Calculated properties

Within DFT (PBE), an atomically thin sheet of cobalt ditelluride (CoTe$_2$) (remark: without LO-TO splitting) is found to have an ω$_{max}$(Γ) of 193 cm^-1.
rhombohedral BiSbSeTe$_2$ in No. 160 was studied in PBEsol+D3(BJ) (remark: without LO-TO splitting), where its ω$_{max}$(Γ) equals 176 cm^-1.
tetragonal CdZnO$_2$ in No. 115 (+1.5% [110]/[001] shear strain) was studied in PET-OMAD-S (machine-learned potential) (remark: without LO-TO splitting), where its ω$_{max}$(Γ) equals 493 cm^-1.
Within PET-MAD-S 1.6 (machine-learned potential), trigonal GaBSb$_2$ in No. 156 (remark: without LO-TO splitting) is found to have an ω$_{max}$(Γ) of 544 cm^-1.
cubic RuSi$_2$ in No. 225 was studied in DFT-LDA (remark: without LO-TO splitting), where its ω$_{max}$(Γ) equals 279 cm^-1.
zincblende SiSn was studied in DFT (r2SCAN) (remark: without LO-TO splitting), where its ω$_{max}$(Γ) equals 349 cm^-1.
In experiments on Sb (R-3m), the highest zone-centre phonon is 150 cm⁻¹ (at room temperature, by Raman spectroscopy, on crystalline antimony of 99.999% purity). Within SevenNet-0 (machine-learned potential), gray antimony (Sb) (-2% biaxial strain parallel to (0001)) (remark: without LO-TO splitting) is found to have an ω$_{max}$(Γ) of 144 cm^-1.
orthorhombic BaTaInSi$_2$ in No. 65 was studied in PET-OMat-S (machine-learned potential) (remark: without LO-TO splitting), where its ω$_{max}$(Γ) equals 381 cm^-1.
rhombohedral Al$_2$NP in No. 160 (+2.4% biaxial strain parallel to (0001)) was studied in vdW-DF-cx (remark: without LO-TO splitting), where its ω$_{max}$(Γ) equals 630 cm^-1.
Within rVV10, hexagonal Zn$_2$SbI in No. 187 (at 0.5 GPa) (remark: without LO-TO splitting) is found to have an ω$_{max}$(Γ) of 130 cm^-1.
When AlP (F-43m) is measured, the zone-centre TO phonon is 439 cm⁻¹ (sphalerite, 298 K). Within PET-OMAD-S (machine-learned potential), zinc-blende AlP in F-43m (remark: without LO-TO splitting) is found to have an ω$_{max}$(Γ) of 431 cm^-1.
When InAs (P63mc) is measured, the highest zone-centre phonon is 217.2 cm⁻¹ (nanostructure, 78 K, Raman scattering). Within PET-OMat-S (machine-learned potential), wurtzite indium arsenide in No. 186 (remark: without LO-TO splitting) is found to have an ω$_{max}$(Γ) of 199 cm^-1.
In experiments on CdS (F-43m), the highest zone-centre phonon is 246 cm⁻¹ (film, 4.1 nm, 100 K, in situ resonant Raman). wurtzite CdS in P63mc (+2% biaxial strain in the (10-10) plane) was studied in Stillinger-Weber (force field) (remark: without LO-TO splitting), where its ω$_{max}$(Γ) equals 375 cm^-1.
Within rigid-ion Morse (force field), Li2MgSi2O6 in R-3 (remark: without LO-TO splitting) is found to have an ω$_{max}$(Γ) of 886 cm^-1.
Experimentally, NbP (I41md) has a highest zone-centre phonon of 389.2 cm⁻¹ (non-centrosymmetric body-centred tetragonal (NbAs type), single crystal, 300 K, polarized micro-Raman). tetragonal niobium phosphide (NbP) in No. 109 was studied in SevenNet-0 (machine-learned potential) (remark: without LO-TO splitting), where its ω$_{max}$(Γ) equals 308 cm^-1.
In the lab, GeTe (R3m) shows a highest zone-centre phonon of 140 cm⁻¹ (rhombohedral, A1 mode, Raman). Within DFT-LDA, α-GeTe in R3m (remark: without LO-TO splitting) is found to have an ω$_{max}$(Γ) of 126 cm^-1.